DFT results

We ran r2SCAN meta-GGA on ordered In0.2Ga0.8P0.4As0.6 (space group R3m) (+1.2% biaxial strain parallel to (0001)) and found that its computed VBM–CBM gap is 0.93 eV.

We ran r2SCAN meta-GGA on MgZn2O3 (space group I-4m2) (at 15 GPa) and found that its computed VBM–CBM gap is 2.18 eV. Measurements on MgZn2O3 (alloy, P63mc) find a band gap of 3.99 eV (film, optical transmission).

When vacancy-ordered double perovskite rubidium hexabromoplatinate(IV) is calculated with DFT-LDA, the computed VBM–CBM gap is 0.80 eV.

When HfSiS4 (space group I41/amd) is calculated with DFT (PBEsol), the volume is 20.5 Å^3/atom.

We ran r²SCAN+D3(BJ) on CdI2-type hafnium(IV) selenide (+2.4% [1-100]/[11-20] shear strain) (remark: without LO-TO splitting) and found that its ω_max(Γ) is 223 1/cm.

We ran HSE06 hybrid DFT on Ta4ZrNbW2Co4 (space group Amm2) (+1.5% (001) biaxial strain, out-of-plane dimension fixed) and found that its density of states within about 0.4 eV of the Fermi energy is 0.640 states/eV per atom, its E_strain is 9.710 meV per atom and its average in-plane normal stress (+ tensile, − compressive) is 6.577 GPa.

When V3Mo2Rh (space group P4/mmm) is calculated with DFT (PBEsol) (remark: without LO-TO splitting), the ω_max(Γ) is 301 1/cm.

When ordered In0.5Ga0.25Al0.25As (space group Pm) is calculated with AM05, the mixing enthalpy with respect to Amm2 In3AlAs4 and Amm2 Ga3AlAs4 is 16.91 meV per atom.

We ran r²SCAN+SOC on Pb6S5 (space group C2/m) and found that its ΔEf is -0.43 eV per atom.

When kesterite Ag2ZnSiS4 is calculated with r²SCAN+D3(BJ)-ATM, the volume is 20.5 Å^3/atom.

When boron nitride (space group F-43m) (-1% biaxial strain parallel to (111)) is calculated with DFT (PBEsol), the lowest optical phonon frequency at Γ (imaginary shown as negative) is 1051 1/cm, the average κL at room temperature is 944.0 W/(m·K), the lattice thermal conductivity κ⊥ (normal to c) at room temperature is 944.3 W/(m·K), the lattice thermal conductivity in the c direction at room temperature is 943.5 W/(m·K) and the mean phonon thermal conductivity κph at room temperature, excluding phonon-isotope scattering is 1952 W/(m·K). When unstrained BN (cubic, F-43m) is measured, the thermal conductivity is 740 W/(m K) (296 K). When unstrained BN (zinc blende, F-43m) is measured, the thermal conductivity is 7.4 W/(cm K) (300 K, highest experimentally achieved).

We ran r²SCAN+SOC on BAl4As4Sb (space group I-4m2) (+1.5% shear strain between [100] and [001]) and found that its E_strain is 0.852 meV per atom and its stress in shear is 0.820 GPa.

When Mg3ZnSTe3 (space group R3m) is calculated with DFT (PBEsol), the single-crystal elastic constant C13 is 28.04 GPa, the single-crystal elastic constant C33 is 75.04 GPa, the single-crystal elastic constant C44 is 12.63 GPa, the Poisson's ratio (Voigt–Reuss–Hill average) is 0.339, the polycrystalline longitudinal sound velocity is 4.003 km s⁻¹ and the transverse wave speed cT in a polycrystalline solid is 1.978 km s⁻¹.

We ran DFT-LDA on CuAl3As2Se2 (space group P-4m2) and found that its hole eff. mass (directional harmonic avg.) is 0.333 m₀.

When HfTa (space group Fd-3m) (cell parameters taken from HfW) is calculated with r2SCAN meta-GGA, the computed VBM–CBM gap is 0.00 eV.

When CdGaSbSe (space group R3m) (-3% biaxial strain parallel to (0001)) is calculated with HSE06 hybrid DFT, the volume is 27.7 Å^3/atom.

When PbTe (space group P63/mmc) (-2.4% biaxial strain in the (11-20) plane) is calculated with HSE06 hybrid DFT (remark: doubtful: the gap is so narrow that the bands may be crossed or inverted), the computed VBM–CBM gap is 0.09 eV. When unstrained PbTe (rock salt, Fm-3m) is measured, the band gap is 0.19 eV (4 K, earlier experiment).

We ran PBEsol+SOC on LaRu2Al2B (space group P4/mmm) and found that its density of states within about 0.2 eV of the Fermi energy is 0.356 states/eV per atom.

When LuCu4In (space group F-43m) (+3.6% biaxial strain parallel to (001)) is calculated with HISS, the density of states within about 0.2 eV of the Fermi energy is 0.093 states/eV per atom, the E_strain is 21.15 meV per atom and the average in-plane normal stress (+ tensile, − compressive) is 5.836 GPa.

When ZrNbSiC (space group P63mc) is calculated with r2SCAN meta-GGA, the ab-plane electron-phonon resistivity at room temperature is 34.89 uOhm cm, the c-axis ρe-ph at room temperature is 31.65 uOhm cm, the EPC constant λ is 0.683 and the conduction-electron mean free path at room temperature is 3.881 nm.

When BaSr2BPO3 (space group P63mc) is calculated with DFT (PBEsol), the mean electronic dielectric constant ε∞ is 4.973, the long-wavelength refractive index n∞ averaged over polarisation directions is 2.230 and the signed birefringence (nε − nω) is -0.090.

When Rb2HI (space group P4/mmm) is calculated with PET-OMAD-S (machine-learned potential), the volume is 42.0 Å^3/atom.

When Ba3Mg2Cu2As4 (space group P-3m1) is calculated with PET-OMat-S (machine-learned potential), the arithmetic mean of the Voigt and Reuss shear moduli is 32.97 GPa, the Hill Young's modulus EH is 80.79 GPa, the single-crystal elastic constant C11 is 96.76 GPa, the single-crystal elastic constant C12 is 28.69 GPa, the single-crystal elastic constant C13 is 25.47 GPa and the single-crystal elastic constant C33 is 88.79 GPa.

When CuAl (space group Pm-3m) (+2.4% (001) biaxial strain, out-of-plane dimension fixed) is calculated with EAM (force field) (remark: without LO-TO splitting), the ω_max(Γ) is 328 1/cm.